Computed values

* rhombohedral Ge₇Si₆C (R3m), at 8 GPa: r²SCAN density of states within about 0.4 eV of the Fermi energy 0.066 states/eV per atom
* tetragonal Ta₁₀FeCo (I4/mmm): GGA-PBEsol density of states within about 0.4 eV of the Fermi energy 0.945 states/eV per atom, largest local magnetic moment (spin contribution) 0.055 μB
* Sr8Ir4CoPt3 (R3m): rMGGAC density of states within about 0.4 eV of the Fermi energy 0.545 states/eV per atom, spin polarisation in the vicinity of the Fermi level -14.46 %, largest local magnetic moment (spin contribution) 1.891 μB
* orthorhombic Ni₂In (Pnma), +0.5% strain applied along the [001] axis: GGA-PBEsol density of states within about 0.4 eV of the Fermi energy 0.773 states/eV per atom, strain energy Es 0.164 meV per atom, uniaxial stress (+ tensile, − compressive) 0.777 GPa
* cubic LuAg₇O₁₂ (Im3̄): HSE density of states within about 0.4 eV of the Fermi energy 0.214 states/eV per atom
* monoclinic MoWCoNi₂Si₄ (C2), at 16 GPa: BEEF-vdW density of states within about 0.4 eV of the Fermi energy 0.503 states/eV per atom
* orthorhombic Cu₃AsSe₄ (Pmm2): GGA-PBEsol density of states within about 0.4 eV of the Fermi energy 0.524 states/eV per atom, energy relative to the I4̄2m ordering 48.79 meV per atom
* tetragonal Pd₄Se (P4̄2₁c): GGA-PBEsol density of states within about 0.4 eV of the Fermi energy 0.536 states/eV per atom
* cubic Mg₄Hf₄Cu₃AgAu₄ (P4̄3m): HSE density of states within about 0.4 eV of the Fermi energy 0.346 states/eV per atom
* tetragonal KCoF₃ (potassium cobalt fluoride) (P4/mmm), -0.75% strain applied along the [001] axis: DFT-LDA density of states within about 0.4 eV of the Fermi energy 0.721 states/eV per atom, largest local magnetic moment (spin contribution) 2.567 μB; vs measured: unstrained KCoF3 (P4/mmm): ordered moment = 3.33 μB (powder, for Co, neutron diffraction)
* tetragonal FeO (iron(II) oxide) (I4/mmm), lattice fixed to that of FeN: LDA+U density of states within about 0.4 eV of the Fermi energy 1.095 states/eV per atom, largest local magnetic moment (spin contribution) 3.637 μB; vs measured: FeO (Fm-3m): ordered moment = 4.03 μB (for Fe, for the composition Fe₀.₉₉O, at 8 K, by neutron diffraction, on a powder)
* monoclinic ordered Ag₄Al₁.₅Ga₁.₅ (Pm), Pm chemical order, 67% hetero-pairs: DFT-LDA density of states within about 0.4 eV of the Fermi energy 0.284 states/eV per atom